DFT results

Crystal & Space group & Functional & Incompressibility [GPa] & experiment \\
\hline
zinc blende BP & - & GFN1-xTB (tight binding) & 163 & bulk modulus = 179 GPa (cubic zinc-blende, single crystal, 300 K, single-crystal synchrotron XRD in diamond anvil cell) \\
ordered ZnS$_{0.5}$Se$_{0.5}$ & P-4m2 & MACE-MPA-0 (machine-learned potential) & 62 & - \\